Simulation summary

We ran r²SCAN on CaPd₂P₄ [I4/mmm] and found that its lattice constant a is 6.976 Å, its lattice constant c is 5.448 Å, its density is 4.719 g/cm³, its mean distance to the nearest neighbour is 2.367 Å and its mean distance from P to its 4 nearest neighbours is 2.276 Å.
When Ca₂Zn [I4/mcm] is calculated with r²SCAN (remark: doubtful: the k-mesh, or the interpolation on it, may be too coarse), the lattice constant a is 7.470 Å and the lattice constant c is 6.668 Å.
We ran r²SCAN on Hf₅BN₄ [I4/m] and found that its lattice constant a is 7.262 Å, its lattice constant c is 4.565 Å, its density is 13.23 g/cm³, its mean distance to the nearest neighbour is 2.268 Å, its shortest distance from N to its first shell of neighbours is 2.264 Å and its longest distance from N to its first shell of neighbours is 2.316 Å.
We ran r²SCAN on KBiTe₂ [R3m] (at 3 gigapascals) and found that its lattice constant a is 4.411 Å, its lattice constant c is 24.43 Å, its density is 6.089 g/cm³, its mean distance to the nearest neighbour is 3.185 Å and its mean distance from the Te site to its 6 nearest neighbours is 3.266 Å.
When wurtzite ZnS [P6₃mc] (-1.6% uniaxial deformation along [112̄0]) is calculated with r²SCAN, the lattice constant a is 3.807 Å, the lattice constant c is 6.260 Å, the density is 4.165 g/cm³, the mean distance to the nearest neighbour is 2.326 Å, the shortest distance from Zn to its first shell of neighbours is 2.326 Å and the longest distance from Zn to its first shell of neighbours is 2.332 Å. Experiment gives unstrained ZnS (wurtzite 2H, P63mc) a density of 4.09 g/cm³ (X-ray density). Experiment gives unstrained ZnS (wurtzite, P63mc) a = 3.814, c = 6.258 Å (298 K).
When MgMnAl [Pmmm] is calculated with PBEsol, the lattice constant a is 2.812 Å, the lattice constant b is 4.144 Å, the lattice constant c is 4.668 Å, the density is 3.242 g/cm³, the mean distance to the nearest neighbour is 2.578 Å and the mean distance from Mn to its 10 nearest neighbours is 2.654 Å.
We ran r²SCAN on ordered Ge₀.₄Sn₀.₆ [R3m] (under biaxial strain of +4.5% in the (0001) plane) and found that its lattice constant a is 4.602 Å, its lattice constant c is 52.80 Å, its density is 5.159 g/cm³, its mean distance to the nearest neighbour is 2.687 Å, its shortest distance from Sn to its first shell of neighbours is 2.661 Å and its longest distance from Sn to its first shell of neighbours is 2.863 Å.
When Ga₃AlAs₂Sb₂ [Cmm2] is calculated with r²SCAN, the lattice constant a is 8.355 Å, the lattice constant b is 8.356 Å, the lattice constant c is 5.917 Å, the density is 5.061 g/cm³ and the mean distance to the nearest neighbour is 2.528 Å.
When In₄Al₃As₂Sb₅ [R3m] (+1% uniaxial deformation along [0001]) is calculated with r²SCAN, the lattice constant a is 4.416 Å, the lattice constant c is 76.87 Å, the density is 4.984 g/cm³, the mean distance to the nearest neighbour is 2.675 Å, the shortest distance from As to its first shell of neighbours is 2.483 Å and the longest distance from As to its first shell of neighbours is 2.690 Å.
We ran r²SCAN on Ac2Lu2Te5S [Cm] (-2.4% biaxial strain in the (010) plane) and found that its lattice constant a is 13.62 Å, its lattice constant b is 4.377 Å, its lattice constant c is 10.72 Å, its density is 7.664 g/cm³, its mean distance to the nearest neighbour is 2.972 Å and its shortest distance from Te to its first shell of neighbours is 2.870 Å.
We ran r²SCAN on CdHgZn₂S₄ [P3m1] and found that its lattice constant a is 3.965 Å, its lattice constant c is 13.23 Å, its density is 5.275 g/cm³ and its mean distance to the nearest neighbour is 2.407 Å.
We ran r²SCAN on Cu₂SnTe₃ [Imm2] (at 3 gigapascals) and found that its lattice constant a is 4.288 Å, its lattice constant b is 12.77 Å, its lattice constant c is 5.973 Å, its density is 6.382 g/cm³, its mean distance to the nearest neighbour is 2.564 Å and its shortest distance from Te to its first shell of neighbours is 2.524 Å. When Cu2SnTe3 (Imm2) is measured, a = 4.274, b = 12.833 Å (powder XRD, on the paper's own axes). When Cu2SnTe3 (phase not stated) at ambient pressure is measured, the density is 6.23 g/cm³ (directly measured, not X-ray).